KMnP (P4/nmm): calculated and measured properties

Lattice constant a: calculated: GGA-PBEsol 3.868 Å | expt.: 4.25 Å (295 K, neutron powder diffraction); 4.275 Å (diffraction); 4.235 Å (diffraction); 4.235 Å (powder, 12 K, neutron diffraction)
Lattice constant c: calculated: GGA-PBEsol 10.38 Å | expt.: 7.617 Å (diffraction); 7.668 Å (diffraction); 7.629 Å (295 K, neutron powder diffraction); 7.617 Å (powder, 12 K, neutron diffraction)
Volume: calculated: PET-OMat-S (machine-learned potential) 26.21 Å³/atom; r²SCAN 22.78 Å³/atom; r2SCAN+rVV10 22.28 Å³/atom; GGA-PBE 27.79 Å³/atom; GGA-PBEsol 25.88 Å³/atom | expt.: 22.77 Å³/atom (diffraction); 23.36 Å³/atom (diffraction)